DFT results

crystal & symmetry & case & functional & remark & theoretical E_gap [eV] & observed \\
\hline
H4 Hf2 S1 Se1 & P4/mmm, #123 & - & rev-vdW-DF2 & - & 0.00 & - \\
ZrPtS4 & P2/m & - & DFT (PBE) & - & 0.60 & - \\
Cu4 In1 & P-6m2, #187 & - & DFT (PBEsol) & - & 0.00 & - \\
Cd4SSeTe2 & Pm & +3% biaxial strain in the (001) plane, other dimensions held & r2SCAN meta-GGA & - & 0.39 & - \\
Cl4 Zr1 & P2/c, #13 & - & r2SCAN meta-GGA & - & 4.02 & - \\
Br3 K6 N1 & Fm-3m, #225 & - & DFT (PBE) & - & 0.00 & - \\
Hf2 K1 O6 Sc1 & P4/mmm, #123 & - & PBE0 & - & 4.03 & - \\
Cu4NCl & P-43m & - & PBE+U & - & 1.18 & - \\
Hg1 Te2 Zn1 & P3m1, #156 & (0001) biaxial strain, ε = +1.5% & DFT-LDA & - & 0.18 & - \\
Bi3 Sb1 & Cm, #8 & uniaxial strain ε = +2.25% along [100] & r2SCAN+D4 & - & 0.00 & - \\
rocksalt AgF & Fm-3m, #225 & uniaxial strain ε = -1.2% along [001] & DFT-LDA & - & 0.00 & unstrained AgF (rocksalt, Fm-3m): band gap 2.8 eV (indirect) \\
O6 Sn1 Sr2 Zr1 & P4/mmm, #123 & - & DFT (PBE) & - & 2.36 & - \\
Cd1 Se2 Zn1 & P3m1, #156 & uniaxial strain ε = +1.5% along [0001] & PBEsol+D3(BJ)+SOC & - & 0.44 & unstrained Cd1 Se2 Zn1 (alloy, F-43m): band gap 2.1 eV (experimental value quoted from Adachi's 2009 compilation) \\
Al2SeS & - & sheet, on the lattice of Ga2SeS & HSEsol & - & 2.73 & - \\
KCrO2 & C2/m & - & rSCAN & - & 2.50 & - \\
Au2CoSn & P-6m2 & - & DFT (PBE) & not the ground state & 0.00 & - \\